DFT results

Ti4C3N(11-20) slab (space group R-3m), 7.6 Å film by PBE (remark: doubtful: it includes the strain energy of another functional's geometry) => surface energy σ 3.48 J/m²
TiGa3(111) slab (space group Pm-3m), 9.1 Å film by PBEsol => work function Φ 4.35 eV
thallium monoselenide(101) slab (space group I4/mcm), 10.3 Å film by PBEsol (remark: doubtful: it includes the strain energy of another functional's geometry) => surface energy σ 0.35 J/m²
CdBiO2Br (space group P21/m), (010) surface, 4.2 Å film by HSE06 => calculated band gap Eg 4.13 eV [measured: CdBiO2Br (alloy, I4/mmm): band gap 2.76 eV (nanostructure, diffuse reflectance)]
15R-silicon carbide, neutral C interstitial (C_i), 40-atom cell, C-rich by PBE (remark: doubtful: it includes the strain energy of another functional's geometry) => energy of formation 6.78 eV
Cr2I5Br, sheet by PBEsol (remark: doubtful: the cell and its end members may not have kept one structure) => alloy formation energy referenced to the corresponding CrI3 and CrBr3 sheets 3.689 meV per atom
ScN, (001) film, about 11 Å thick, with Ti for the outermost Sc by PBEsol => density of states within about 0.2 eV of the Fermi energy 0.302 states/eV per atom
Fe2TaVO8 (space group Amm2) by SCAN => net magnetic moment μ 0.83 μB per atom
GeCSi4 (space group P-1), (110) surface, 9.2 Å film by PET-OMAD-S (machine-learned potential) => surface energy σ 1.79 J/m²
LaNi2Si2, (100)-oriented film, about 8 Å thick (on the ordered crystal's own axes), with Y for the outermost La by r2SCAN+rVV10 => work function Φ 4.37 eV
Ti3Si3N8 (space group P-6), Ti-site Sb (Sb_Ti), 1 in 6 by PBE (remark: doubtful: it includes the strain energy of another functional's geometry) => energy of substitution 5.99 eV
ZnCoBr4, isolated sheet by LDA => maximum spin magnetic moment on a single atom 2.360 μ_B